Calculated properties

Within DFT-PBEsol, ordered Mg₀.₇₅Zn₀.₂₅O [Pmm2] is found to have a calculated energy gap of 1.8 eV. Within DFT-r2SCAN, Ir₂CoNi [C2/m] (uniaxial ε_[100] = +1.5%, ε_⊥ = 0) is found to have a calculated energy gap of 0.0 eV. Ru7Pt [P-6m2] was studied in HSEsol+SOC, where its calculated energy gap equals 0.0 eV. Within TPSSh, CuAuIn₂Te₄ [I-4] is found to have a calculated energy gap of 0.4 eV. Within DFT-HSE06, FeRh₂In [P4/mmm] (at 12 GPa) is found to have a calculated energy gap of 0.0 eV. Within DFT-HSE06, Y₂CoCuC [P4/mmm] is found to have a calculated energy gap of 0.0 eV. Within HSEsol, Ba₂V₃O₉ [P2₁] (+1.5% [001] uniaxial strain) is found to have a calculated energy gap of 2.6 eV. Within DFT-HSE06, Zr₂N₂Te [P6₃/mmc] (ε_biax = -1% in the (0001) plane) is found to have a calculated energy gap of 0.0 eV. Within GW (G₀W₀@r2SCAN), Sr4OSe3 [R-3m] is found to have a calculated energy gap of 3.6 eV. When unstrained Cu2CdGeSe4 (tetragonal stannite, I-42m) is measured, the band gap is 1.2 eV (single crystal, 300 K, optical absorption). stannite Cu2CdGeSe4 [I-42m] (-1.2% biaxial strain in the (001) plane) was studied in DFT-HSE06, where its calculated energy gap equals 1.0 eV. CaIr₂As₂ [I4/mmm] was studied in AM05, where its calculated energy gap equals 0.0 eV. RbCaSbI₆ [P312] (ε_biax = +0.75% in the (0001) plane) was studied in SG4, where its calculated energy gap equals 2.7 eV. As measured, CaC6 (R-3m) has a band gap of 0 eV (a metal, no gap). rhombohedral CaC₆ was studied in vdW-DF3-opt1, where its calculated energy gap equals 0.0 eV. Experiment gives unstrained BAs (cubic (zinc blende), F-43m) a band gap of 1.82 eV (single crystal, 300 K, UV-visible absorption). Within GFN1-xTB (tight binding), wurtzite BAs [P6₃mc] (ε_biax = +1% in the (10-10) plane) is found to have a calculated energy gap of 2.0 eV. Lu₂HfO₅ [C2/c] was studied in WC, where its calculated energy gap equals 4.4 eV. Within DFT-HSE06, BeHgZnTe3 [Imm2] is found to have a calculated energy gap of 1.6 eV.